## Na4CaCS (P-6m2)
GGA-PBEsol results
average volume per atom: 21 A^3/atom

## Fe2Mo (P6_3/mmc), +3% equibiaxial strain in (10-10)
PET-OMat-S (machine-learned potential) results
average volume per atom: 13 A^3/atom

## β-sodium disulfide
SevenNet-l3i5 (machine-learned potential) results
average volume per atom: 23 A^3/atom
expt.: NaS (R-3m): volume 26.23 Å³/atom (diffraction)

## Be3Fe20C6 (Fm-3m)
GGA-PBE results
average volume per atom: 10 A^3/atom

## TiPBr (P-6m2), +0.75% equibiaxial strain in (0001)
vdW-DF2 results
average volume per atom: 26 A^3/atom

## Mo4GaCP2 (P-3m1)
r²SCAN results
average volume per atom: 14 A^3/atom

## ZrHfCN (Cm)
revPBE results
average volume per atom: 13 A^3/atom

## Si2GeO6 (C222), -1% uniaxial strain parallel to [100]
PBEsol+D3 results
average volume per atom: 14 A^3/atom

## HfZr4C2N3 (Cm)
PET-MAD-S 1.6 (machine-learned potential) results
average volume per atom: 12 A^3/atom

## lithium hexafluoroarsenate (LiAsF6) (R-3), -1% uniaxial strain parallel to [11-20]
LDA results
average volume per atom: 10 A^3/atom

## TaNb2TiCo8 (P3m1), +1.5% uniaxial strain parallel to [0001]
GGA-PBE results
average volume per atom: 13 A^3/atom

## 4H-germanium carbide, initial symmetry P63mc
r²SCAN results
average volume per atom: 12 A^3/atom

## ordered CoGe0.25Si0.75 (R3)
PET-OMat-S (machine-learned potential) results
average volume per atom: 11 A^3/atom

## zirconium disilicide (ZrSi2) (I4/mmm)
r²SCAN results
average volume per atom: 16 A^3/atom
expt.: ZrSi2 (Cmcm): volume 16.71 Å³/atom (diffraction)

## ordered Sb2Te0.75Se2.25 (Pm), -0.5% uniaxial strain parallel to [010]
PET-OMat-S+D3(BJ) (machine-learned potential) results
average volume per atom: 28 A^3/atom

## lanthanum lutetium oxide (LaLuO3) (P-3m1)
GGA-PBE results
average volume per atom: 15 A^3/atom